Sc6In2N5 (space group P63/mmc) was studied in r2SCAN+rVV10, where its bulk modulus equals 148 GPa.
Within G0W0 with the Bethe-Salpeter equation (from r2SCAN), Ruddlesden-Popper Sr2TiO4 (space group I4/mmm) (remark: estimated for the indirect exciton, with the direct one at 3.87 eV) is found to have a theoretical G0W0+BSE optical gap of 3.58 eV. In experiments on Sr2TiO4 (I4/mmm), the band gap is 3.46 eV (K2MgF4-type layered perovskite, powder, diffuse reflectance spectroscopy).